First-principles data

Compound  Symmetry  Case  experimental value  Functional  Remark  Formation enthalpy [eV/atom]
triclinic Mg2Cd2AsSe2I  P1, triclinic  -  -  rVV10  doubtful: it includes the strain energy of another functional's geometry  -0.7
orthorhombic Ru2BC3  Fmm2, orthorhombic  -  -  LDA  -  0.4
tetragonal HfTaN  P4/nmm, tetragonal  -  -  PBEsol  -  -1.2
monoclinic SrRuPb2O6  P21/c, monoclinic  -  -  r2SCAN  doubtful: it includes the strain energy of another functional's geometry  -1.6
triclinic BiTaO4  -  -  -  LDA  doubtful: it includes the strain energy of another functional's geometry  -2.6
monoclinic ordered ZrSi0.25Ge1.75  Cm, monoclinic  -  -  PBEsol  -  -0.7
Tl3AgH4  Imm2  -  -  r2SCAN  -  0.3
Ca4Pt4Si3Ge  R3  -  -  r2SCAN  -  -1.0
monoclinic Au3GaSn  P21/m, monoclinic  -  -  MACE-MPA-0 (machine-learned potential)  -  -0.1
monoclinic V2TaNb2C5  C2/m, monoclinic  -  -  SG4  doubtful: it includes the strain energy of another functional's geometry  -0.6
tetragonal Hf5Rh4Cu  P4/mmm, tetragonal  -  -  optB88-vdW  doubtful: it includes the strain energy of another functional's geometry  -0.8
rhombohedral TiCuAl2  R-3m, rhombohedral  -  -  PET-OMAD-S (machine-learned potential)  -  -0.1
hexagonal Sr6PtBi2  P-62m, hexagonal  -  -  PBEsol  -  -0.7
monoclinic LaInZnSe3  P21/m, monoclinic  -  -  r2SCAN  -  -1.3
monoclinic AgCNS  C2/c, monoclinic  -  formation enthalpy = 88 kJ/mol (298 K)  OFR2  doubtful: it includes the strain energy of another functional's geometry  0.2
orthorhombic IrIn2O6  Pnnm, orthorhombic  -  -  HSE06  doubtful: it includes the strain energy of another functional's geometry  -1.0
rhombohedral KTlCl2  R3m, rhombohedral  -  -  mBEEF  doubtful: it includes the strain energy of another functional's geometry  -1.7
BaLiBiTe3  P21/m  -  -  r2SCAN  -  -1.1
Pb5CdSe6  C2/m  -  -  optPBE-vdW  doubtful: it includes the strain energy of another functional's geometry  -0.6
tetragonal BaAu2GaAl  P4/nmm, tetragonal  -  -  optB86b-vdW  doubtful: it includes the strain energy of another functional's geometry  -0.6
TiV3  Cmcm  -  -  vdW-DF-cx  doubtful: it includes the strain energy of another functional's geometry  0.1
hexagonal BaZn  P63/mmc, hexagonal  -  -  r2SCAN  -  -0.2
Co6AgIrAl8  Pm-3m  -  -  PBEsol  -  -0.5
MgAu8Al2  C2/m  -  -  LDA  doubtful: it includes the strain energy of another functional's geometry  -0.4
hexagonal BaMg2  P63/mmc, hexagonal  -  formation enthalpy = -6.4 kJ/mol (Laves phase)  PBEsol  -  -0.1
BaCaZnAs2  Cmc21  -  -  mBEEF  doubtful: it includes the strain energy of another functional's geometry  -1.1
rhombohedral V7Co6  R-3m, rhombohedral  -  -  LDA  doubtful: it includes the strain energy of another functional's geometry  -0.2
rhombohedral Ca3Ni7Si2  R-3m, rhombohedral  -  -  HSE06  doubtful: it includes the strain energy of another functional's geometry  -0.4
rhombohedral AgAu8Cu6  R-3, rhombohedral  -  -  BLYP  doubtful: it includes the strain energy of another functional's geometry  0.1
monoclinic ordered Sn0.8Ge0.2Se2  C2/m, monoclinic  nanosheet, 1 monolayer  -  rVV10  -  -0.1
monoclinic Pb3SnTeSSe2  C2/m, monoclinic  -  -  SevenNet-0 (machine-learned potential)  -  -0.5
Cr12Ga2Sn  I4/m  -  -  HSE06  -  0.9